Computed values

compound, space group, case, functional, result, experimental value
hexagonal Ta2NbB6, "P6/mmm, No. 191", -, r2SCAN, incompressibility 310 GPa, -
tetragonal Cs2MgGeTe2S2, "P-42_1m, No. 113", (110) face, "HSE06, as a correction to r2SCAN", HSE06 depth of the valence band maximum below the vacuum level 3.59 eV; electron affinity χ calculated with HSE06 1.11 eV, -
hexagonal BeCo3Al8O16, "P6_3mc, No. 186", -, r2SCAN+U, calculated density 4.23 g/cc; signed distance to the hull of all other phases (positive above) 8 meV per atom, -
hexagonal Ni4BiSb3, "P-6m2, No. 187", -, r2SCAN, incompressibility 118 GPa, -
monoclinic Bi4Ti3O12, "Cc, No. 9", -, HSE06, cell volume per atom 12.9 Å^3/atom, Bi4Ti3O12 (Fmmm): volume 12.97 Å³/atom (diffraction)
tetragonal LiTaAl2, "P4/mmm, No. 123", -, PBEsol, calculated density 6.61 g/cc; signed distance to the hull of all other phases (positive above) 77 meV per atom; electronic DOS g(EF) 0.30 per eV per atom, -
orthorhombic Sc3GeSi4, "Amm2, No. 38", (010) face, RPBE, DFT-RPBE adsorption energy Ead of molecularly adsorbed N2 -0.29 eV, -
tetragonal ScZr11N16, "P-4, No. 81", -, r2SCAN, shear modulus G 106 GPa; Young's modulus of elasticity 274 GPa, -